DFT results

Within TPSS, KAc2OsSe6 in Fm-3m is found to have an average DOS within approximately ±0.2 eV of the Fermi level of 0.712 states/eV per atom, a DOS spin polarization near E_F of -13.52 % and a maximum local spin moment of 1.543 μ_B.
Within r2SCAN meta-GGA, monoclinic BeSb2 in P2_1/c (under 5 GPa pressure) is found to have a calculated energy gap of 0.64 eV.
cubic Sr2ScAuO6 in Fm-3m was studied in DFT (PBEsol), where its Voigt-Reuss-Hill Poisson ratio ν_VRH equals 0.270, its longitudinal wave velocity of the polycrystalline aggregate equals 6.374 km s⁻¹, its isotropic aggregate V_S equals 3.579 km s⁻¹ and its Debye temperature Θ_D from the average sound velocity equals 506.6 K.
orthorhombic NaGaTe2 in Cccm was studied in HSE06 hybrid DFT, where its electron effective mass equals 0.42 m₀.
Within r2SCAN meta-GGA, tetragonal Mg2ScAl in I4/mmm is found to have a formation energy per atom of -0.17 eV/atom.
Within mBEEF, cubic ScBi in P2_13 is found to have a formation energy per atom of -0.63 eV/atom.
Within optPBE-vdW, orthorhombic Na2PtS2 in Immm (-0.8% [010] uniaxial strain) is found to have a harmonic average of the effective mass of holes over crystal directions of 1.213 m₀, an elastic strain energy of 0.385 meV per atom and an axial stress under uniaxial loading (tensile positive) of -0.603 GPa.
Within r2SCAN-L, rhombohedral Y2CoWO6 in R-3 (remark: doubtful: it includes the strain energy of another functional's geometry) is found to have a formation energy per atom of -2.59 eV/atom.
Within DFT (PBEsol), rhombohedral Sc2O3 in R-3 is found to have an energy relative to the R-3c phase of 51.81 meV per atom.
Within r2SCAN meta-GGA, hexagonal MoNi5 in P-62m (under 15 GPa pressure) is found to have an a of 4.288 Å, a c of 3.995 Å, a calculated density of 10.16 g/cc, an average nearest-neighbour interatomic distance of 2.444 Å, a minimum first-shell distance around Mo of 2.476 Å and a d_max from Mo to its first coordination shell of 2.486 Å.
Within r2SCAN meta-GGA, orthorhombic Cd3HgS2Te2 in Pmm2 is found to have an electron effective mass of 0.07 m₀.
trigonal KNaPH in P3m1 (+1.5% [11-20] uniaxial strain) was studied in HSE06 hybrid DFT, where its calculated energy gap equals 1.79 eV.
Ti3Se2Te4 in P-3m1 was studied in rVV10, where its c33 equals 45.58 GPa, its c44 equals 15.02 GPa and its Voigt-Reuss-Hill Poisson ratio ν_VRH equals 0.257.
CdO in P63mc (at 4 GPa) was studied in HSE06 hybrid DFT, where its V/N equals 16.0 Å³ per atom. Experiment gives CdO (Fm-3m) at ambient pressure a volume of 12.94 Å³/atom (diffraction).
orthorhombic ScZrNO2 in I2_12_12_1 (under 8 GPa pressure) was studied in PET-OMat-S (machine-learned potential), where its V/N equals 12.2 Å³ per atom.
Within DFT-LDA, RbCO in I4/mmm (remark: doubtful) is found to have a harmonic average of the effective mass of holes over crystal directions of 2.223 m₀.
Within HSE06+D3(BJ), C6HF5O in Cc (-2% uniaxial strain along [100]) (remark: doubtful: the cell isn't fully relaxed) is found to have an electron effective mass of 0.64 m₀.
tetragonal Cr2Pt3 in I4/mmm was studied in MS0 (remark: doubtful), where its total magnetic moment per atom equals 1.04 μB per atom.
trigonal HfSc3Zn8 in P3m1 was studied in MACE-MPA-0 (machine-learned potential), where its compression modulus equals 85 GPa.
tetragonal Hf2Ir2Co2InZn in P-4m2 was studied in PBEsol+DMFT, where its calculated energy gap equals 0.00 eV.
Within r2SCAN meta-GGA, rhombohedral Al4PSb3 in R3m is found to have an a of 4.246 Å, a c of 41.72 Å, a calculated density of 3.856 g/cc and an average nearest-neighbour interatomic distance of 2.556 Å.
Within SevenNet-l3i5 (machine-learned potential), hexagonal V2PtPdGa2 in P-6m2 (remark: not the ground state) is found to have a Voigt–Reuss–Hill shear modulus of 14.08 GPa, a Young's modulus (Voigt–Reuss–Hill average) of 41.20 GPa, a c11 of 233.3 GPa, a c12 of 232.3 GPa, a c13 of 119.4 GPa and a c33 of 266.9 GPa.
orthorhombic MnFeGe in Pmmn (+2.4% (001) biaxial strain, out-of-plane dimension fixed) was studied in PBEsol+DMFT, where its maximum long-time d-shell magnetic moment in the paramagnetic phase equals 2.970 μ_B and its largest instantaneous d-electron local moment equals 3.257 μ_B.
Within PET-OMAD-S (machine-learned potential), orthorhombic NbWAl6 in Cmmm (remark: without LO-TO splitting) is found to have a top zone-centre optical mode of 404 cm-1.